## ordered In0.5Ga0.5Sb (P3m1)
GGA-PBEsol results
K_0: 46 GPa

## ZnSiN2 (R3m), -0.8% (0001) biaxial strain
GGA-PBEsol results
strain energy per atom: 1.817 meV atom⁻¹
mean biaxial stress (tension positive): -3.345 GPa

## AuCuSn2 (P-3m1), +2% (0001) biaxial strain
MACE-MPA-0 (machine-learned potential) results
strain energy per atom: 5.749 meV atom⁻¹
mean biaxial stress (tension positive): 2.112 GPa

## TiO2-II (Pbcn), uniaxially strained by -1% along [010]
GGA-PBEsol results
volume: 10 Å³ per atom
lab value: unstrained TiO2 (P42/mnm): volume 10.41 Å³/atom (diffraction)

## ordered Sn1.5Ge0.5Pb (Imm2)
PET-MAD-S 1.6 (machine-learned potential) results
remark: without LO-TO splitting
highest optical phonon frequency at Γ: 203 cm-1

## In2Al2AsSb3 (Pmm2)
GGA-PBE results
computed lowest direct band-gap energy E_dir: 0.360 eV

## Cd2FeClBr5 (P3m1)
r²SCAN+rVV10 results
DOS near E_F (about ±0.2 eV): 0.363 states/eV per atom
spin polarization around the Fermi energy: -100 %
maximum local spin moment: 3.618 μB

## GdZnTl (P63/mmc), -0.8% (0001) biaxial strain
GGA-PBEsol results
remark: doubtful
DOS near E_F (about ±0.2 eV): 0.530 states/eV per atom
spin polarization around the Fermi energy: -29.45 %
strain energy per atom: 1.579 meV atom⁻¹

## ZrAs (F-43m)
GGA-PBEsol results
K_0: 81 GPa

## ordered Sn0.75Si1.25GeC (P3m1), under 5 GPa
WC results
DOS near E_F (about ±0.4 eV): 0.167 states/eV per atom

## Sn2PbSi (P3m1), at the lattice parameters of Sn2GeSi
LAK results
DOS near E_F (about ±0.2 eV): 0.128 states/eV per atom

## NaCl-type ScBi
GGA-PBEsol results
remark: without LO-TO splitting
highest optical phonon frequency at Γ: 194 cm-1

## Al2AsSb (R3m), -1.5% uniaxial strain along [0001]
r²SCAN+rVV10 results
computed lowest direct band-gap energy E_dir: 0.880 eV

## TiS (P63/mmc)
GGA-PBEsol results
cell parameter a: 3.207 Å
cell parameter along the c axis: 6.407 Å
crystallographic density D_x: 4.653 g/cm³
mean nearest-neighbour (NN) spacing: 2.448 Å
lab value: a = 3.31 Å (NiAs type), density 4.57 g/cm³ (x-ray)

## Ge3Si5 (R3m)
PET-OMAD-S (machine-learned potential) results
volume: 21 Å³ per atom

## ordered Sn0.75Si0.25 (P-4m2), -3% (100) biaxial strain
PET-OMAD-S (machine-learned potential) results
volume: 30 Å³ per atom

## Pt3Ge (C2/m)
GGA-PBEsol results
remark: doubtful
DOS near E_F (about ±0.2 eV): 0.233 states/eV per atom

## rock-salt LaP, [110], [001] shear strain component = +3.6%
AM05 results
remark: doubtful
DOS near E_F (about ±0.2 eV): 0.118 states/eV per atom

## ordered Zr0.25Ti0.75Si (P21/m), +2.25% uniaxial deformation along [010], cell otherwise fixed
GGA-PBEsol results
computed energy band gap: 0.0 eV

## CaFeTaO5 (C2/c)
PBE+U results
cell parameter a: 6.995 Å
unit-cell edge length b: 9.177 Å
cell parameter along the c axis: 7.583 Å
interaxial angle β in the conventional cell: 115.2 degrees

## ZrGe2SiO8 (Imm2), under 4 GPa
r²SCAN results
cell parameter a: 6.211 Å
unit-cell edge length b: 6.390 Å
cell parameter along the c axis: 5.873 Å
crystallographic density D_x: 5.593 g/cm³
mean nearest-neighbour (NN) spacing: 1.838 Å

## ordered Sn0.2Si0.8C (I-4)
PET-MAD-S 1.6 (machine-learned potential) results
remark: without LO-TO splitting
highest optical phonon frequency at Γ: 810 cm-1

## D023 ZrAl3 (I4/mmm), at 2.5 GPa
EAM (force field) results
volume: 18 Å³ per atom
lab value: ZrAl3 (I4/mmm) at ambient pressure: volume 17.34 Å³/atom (diffraction)

## ordered MoS0.25Se1.75 (P3m1), +2% biaxial strain in (0001), no Poisson relaxation
r²SCAN+D3(BJ) results
effective mass of electrons: 0.62 mₑ

## HfSnS4 (C2/m)
PBE+D3(BJ) results
remark: doubtful
DOS near E_F (about ±0.2 eV): 0.070 states/eV per atom

## Ni2NCl (P3m1)
PET-OMat-S (machine-learned potential) results
remark: without LO-TO splitting
highest optical phonon frequency at Γ: 695 cm-1

## KLaSn2O6 (P4/mmm), +2.4% (001) biaxial strain
GGA-PBEsol results
strain energy per atom: 13.91 meV atom⁻¹
mean biaxial stress (tension positive): 6.895 GPa

## Ta (Im-3m)
r²SCAN results
second-order elastic constant C44: 77.59 GPa
Poisson's ratio (Voigt–Reuss–Hill average): 0.352
longitudinal wave velocity of the polycrystalline aggregate: 4.197 km/s
polycrystalline shear wave velocity: 2.005 km/s
elastic-constant Debye temperature T_D: 255.6 K
lab value: C44 82.6 GPa (cubic, single crystal, 298 K), Poisson's ratio 0.342 (fiber), longitudinal speed of sound 4100 m/s (bcc), transverse speed of sound 2.03 km/s, Debye temperature 240 K (calorimetric, limit at 0 K)

## Ba2SbI (P4/mmm), +1.6% (001) biaxial strain
LDA+SOC results
remark: doubtful
DOS near E_F (about ±0.2 eV): 0.170 states/eV per atom

## B2 RhAl (Pm-3m), under 3 GPa
rSCAN results
remark: without LO-TO splitting
highest optical phonon frequency at Γ: 286 cm-1

## SrBiO2I (Cmcm), +1% biaxial strain in (010), no Poisson relaxation
PBE0@PBE results
computed energy band gap: 4.5 eV

## TiCoNiSi6 (P3m1), uniaxially strained by -1% along [11-20]
GGA-PBE results
computed energy band gap: 0.0 eV